Calculated properties

| crystal | symmetry | case | theory | remark | result | experimental value |
|---|---|---|---|---|---|---|
| LaY14Zr | P4/mmm | neutral Zr interstitial, 32-atom cell, from the pure elements | r2SCAN | - | formation enthalpy 1.71 eV | - |
| Sc2GaAl3N6 | P3m1 | As substituting for N (site 5 of 6), 1 in 24 | r2SCAN | doubtful: it includes the strain energy of another functional's geometry | ΔE$_{sub}$ 6.43 eV | - |
| Al2Ti2GeO9 | C2/m | - | HSE06 | - | cell parameter a 14.90 Å; unit-cell edge length b 5.649 Å; c 7.267 Å | - |
| (100)-oriented Ta$_{8}$Pd surface | I4/mmm | 4.8 Å film | r2SCAN | - | surface energy γ 3.17 J/m^2 | - |
| (110)-oriented laurionite-type SrHOI surface | - | 9.2 Å film | HISS | - | conduction band minimum below the vacuum level 1.95 eV | - |
| Y$_{3}$IrO$_{7}$ | Cmcm | - | r2SCAN | - | calculated electronic band gap 0.00 eV | - |
| Ge4SSe3 | - | sheet | PBEsol | - | conduction band minimum below the vacuum level 3.42 eV | - |
| (11$\bar{2}$0)-oriented NaTmS$_{2}$ surface | R$\bar{3}$m | 3.9 Å film | r2SCAN | - | total magnetic moment per atom 0.50 μ_B/atom | - |
| BaLa$_{4}$ | I4/mmm | - | r2SCAN | - | density of states within about 0.2 eV of the Fermi energy 1.495 states/eV per atom | - |
| Sc$_{5}$Ge$_{3}$ | P6$_{3}$/mcm | Au$_{Sc}$ (8-fold site), 1 in 20 | r2SCAN | - | cell parameter a 7.947 Å; c 5.853 Å; average distance from the dopant site to its 8 nearest neighbors 2.902 Å; atomic volume change ΔΩ/Ω$_{0}$ -0.537 % | - |
| (100)-oriented CePdAl$_{3}$ surface | I4mm | 4.3 Å film | r²SCAN+D3(BJ) | - | calculated electronic band gap 0.00 eV | bulk CePdAl3 (alloy, I4mm): band gap 0 eV (metallic, no gap) |
| (11$\bar{2}$0)-oriented KHBr$_{2}$ surface | P6$_{3}$/mmc | 5.1 Å film | HSEsol | - | calculated minimum direct band gap 5.908 eV | - |
| SrCaScAgTe$_{4}$ | P2/m | - | HSE06 | - | ΔE$_{f}$ -1.36 eV atom⁻¹ | - |
| ScZr2As | Cmcm | P substituting for As, 1 in 6 | PBEsol | - | density of states within about 0.4 eV of the Fermi energy 0.885 states/eV per atom | - |
| MgHg2S3 | Cmc21 | - | SevenNet-0 (machine-learned potential) | - | G$_{VRH}$ 14.01 GPa; Hill-averaged Young's modulus 38.36 GPa; Poisson's ratio (Hill) 0.369; polycrystalline longitudinal elastic wave velocity v$_{l}$ 3.475 km/s; transverse acoustic velocity v$_{T}$ in polycrystalline form 1.581 km/s; Θ$_{D}$ (elastic) 179.7 K | - |
| Mg$_{2}$CrCo$_{3}$S$_{8}$ | R$\bar{3}$m | neutral S$_{Mg}$, 28-atom cell | r2SCAN | not the ground state; doubtful: the moment doesn't fit the electron count, so bands are partly filled on this k-mesh | net magnetic moment of the simulation cell (spin only) 6.222 μ_B; largest single-site spin moment (m$_{max}$) 2.798 μ_B | - |
| ZrNb4VN6 | R3 | neutral Nb-on-Zr antisite, 48-atom cell | PBEsol | - | density of states within about 0.4 eV of the Fermi energy 0.317 states/eV per atom | - |
| CaNbO$_{4}$ | P$\bar{1}$ | - | MACE-MPA-0 (machine-learned potential) | without LO-TO splitting | highest-frequency Γ mode without LO–TO splitting 882 cm^-1 | - |
| (110)-oriented Cs$_{2}$NaTiF$_{6}$ surface | Fm$\bar{3}$m | 9.3 Å film | HSE06 | - | ionization potential 4.15 eV | - |
| CoPt | P4/nmm | (001) surface, 14.4 Å film | HSE12s | doubtful: the cells may be in different spin or electronic states, so their differences needn't come from the stated change | density of states within about 0.2 eV of the Fermi energy 0.302 states/eV per atom; electron spin polarization in an energy window around E$_{F}$ -15.21 %; largest single-site spin moment (m$_{max}$) 2.398 μ_B | - |
| Y$_{2}$CuAl$_{3}$ | Cm | - | PBEsol | - | ΔE$_{f}$ -0.47 eV atom⁻¹ | - |
| full-Heusler CrCo$_{2}$Ge | - | neutral V$_{Cr}$, 32-atom cell | PBEsol+DMFT | - | highest long-lived on-site d-electron moment in the paramagnetic (PM) phase 2.917 μ_B; maximum equal-time d-shell moment 3.283 μ_B | - |
| PH$_{4}$I | P4/nmm | atomically thin sheet, 1 layer | HSE06+D3 | - | calculated minimum direct band gap 4.875 eV | - |
| ordered Ge$_{0.625}$Si$_{0.375}$ | Pm | neutral Si$_{Ge}$ (site 5 of 5), 32-atom cell, Ge-rich | LDA | - | formation enthalpy -0.12 eV | - |
| Sr$_{2}$CuNi$_{3}$Sb$_{4}$ | C222 | Pt$_{Ni}$ (5-fold site), 1 in 9 | PET-OMat-S (machine-learned potential) | - | ΔE$_{sub}$ -0.58 eV | - |
| Fe7InC2 | Fm-3m | - | r2SCAN | - | total magnetic moment per atom 1.78 μ_B/atom | - |
| (100)-oriented Sc$_{2}$ZrO surface | Cmmm | 9.5 Å film | HSE06 | doubtful: it includes the strain energy of another functional's geometry | surface energy γ 1.25 J/m^2 | - |
| ordered In$_{0.875}$Ga$_{0.125}$As | Cmm2 | - | rMS-RPBEl | - | calculated occupied-unoccupied gap 0.000 eV | - |
| (110)-oriented K$_{2}$Pd$_{2}$CoS$_{4}$ surface | Fmmm | 5.3 Å film | r2SCAN | - | largest single-site spin moment (m$_{max}$) 1.816 μ_B | - |
| delafossite YCuO$_{2}$ | R$\bar{3}$m | S$_{O}$, 1 in 26 | PBEsol | - | ΔE$_{sub}$ 2.87 eV | - |
| (001)-oriented CaNi$_{4}$Sn$_{6}$ surface | I$\bar{4}$2m | 14.0 Å film | r2SCAN | - | work function 4.42 eV | - |
| (11$\bar{2}$0)-oriented CoPtNi$_{3}$ surface | R3m | 7.7 Å film | r2SCAN | - | density of states within about 0.2 eV of the Fermi energy 1.026 states/eV per atom; electron spin polarization in an energy window around E$_{F}$ -67.89 %; largest single-site spin moment (m$_{max}$) 2.047 μ_B | - |